First-principles data

compound	symmetry	case	method	remark	V/N [Å^3/atom]	measured
Mo3C2	Pnma	-	MACE-MPA-0 (machine-learned potential)	-	11.1	-
LuInTa2O8	P2, No. 3	+3% biaxial strain parallel to (001)	LDA	-	12.3	-
L12 Fe3Pt	Pm-3m, No. 221	-	PBEsol	-	12.5	volume = 14.49 Å³/atom (diffraction)
ordered Cd0.875Zn0.125S0.5Te0.5	R3m, No. 160	+2% strain applied along the [0001] axis	PET-OMat-S (machine-learned potential)	-	30.5	-
Ca3ZnO4	Pmm2, No. 25	-	vdW-DF-cx	-	15.1	-
ordered Hg0.5Zn0.5S0.5Te0.5	P3m1, No. 156	-	LDA	-	25.9	-
ZrNbO4	P-4m2, No. 115	+1.5% biaxial strain parallel to (001)	optB88-vdW	-	11.3	-
WReO6	P4/mmm	-	MACE-MPA-0 (machine-learned potential)	-	14.0	-
ordered TiW0.5Mo0.5S4	P3m1, No. 156	-	PBE+D3(BJ)	-	17.8	-
ordered Ge0.6Si0.4	R3m, No. 160	-2.4% biaxial strain parallel to (0001)	PET-OMAD-S (machine-learned potential)	-	20.8	-
SmGd	P63/mmc, No. 194	-	PBEsol	-	32.5	-
BaMgFeH6	F-43m	-	optB88-vdW	-	10.8	-
PtNi2GeSi2	Pmm2, No. 25	-	PET-OMat-S (machine-learned potential)	-	13.3	-
double perovskite LiBa2ReO6	-	-	r2SCAN	-	13.4	-
MgCoO2	Cm, No. 8	+1% biaxial strain parallel to (100)	rigid-ion Morse (force field)	-	12.1	-
TaVO5	P2/m	at 5 GPa	r2SCAN	-	12.0	TaVO5 (Pnma) at ambient pressure: volume = 16.19 Å³/atom (diffraction)
BiIn3O6	R3	-1% biaxial strain in the (0001) plane	MACE-MPA-0 (machine-learned potential)	-	14.0	-
ZrTi6N7	C2/m, No. 12	+1.5% biaxial strain parallel to (001)	SevenNet-l3i5 (machine-learned potential)	-	10.2	-
La2Ni9Si6	P6/mmm, No. 191	-	PBE	-	15.2	-
ordered Hf0.5Zr0.5O2	P21/m, No. 11	+0.5% strain applied along the [100] axis	PET-OMat-S (machine-learned potential)	-	11.4	-
Cu2CoAl	P-3m1, No. 164	+1.5% strain applied along the [0001] axis	EAM (force field)	-	12.7	-
Hf2SnSiO8	Pm	-	PBEsol	-	11.2	-
1T-MoTe2	P-3m1, No. 164	-	rev-vdW-DF2	-	25.7	MoTe2 (P63/mmc): volume = 24.96 Å³/atom (diffraction)
wurtzite GaN	P63mc	at 3 GPa	PBEsol	-	11.7	GaN (P63mc) at ambient pressure: volume = 11.52 Å³/atom (diffraction)
ordered Ba0.5Sr0.5ZrO3	Amm2, No. 38	+1% biaxial strain parallel to (001)	rigid-ion Morse (force field)	doubtful	14.8	-
ZnSe	R3m	+1% biaxial strain in the (0001) plane	PBEsol	-	22.7	unstrained ZnSe (F-43m): volume = 22.55 Å³/atom (diffraction)
proustite (Ag3AsS3)	-	-	SevenNet-l3i5 (machine-learned potential)	doubtful: it relaxed to a cell whose proportions differ from the given one's by over 8%	23.1	volume = 21.03 Å³/atom (300 K, diffraction)
ordered KTa0.5Nb0.5O3	R3m, No. 160	-	PBE	-	13.2	-
InBi	P4/nmm, No. 129	+0.5% biaxial strain parallel to (001)	PBE	-	31.1	unstrained InBi (P4/nmm): volume = 29.88 Å³/atom (diffraction)
Ni8CO	P4/mmm, No. 123	+2% strain applied along the [001] axis	PET-OMat-S (machine-learned potential)	-	11.3	-
Ga3PAs2	Imm2, No. 44	-	PBE	-	22.7	-
ordered W0.5Mo0.5Si2	C2/m, No. 12	+0.75% biaxial strain parallel to (001)	PBE	-	13.8	-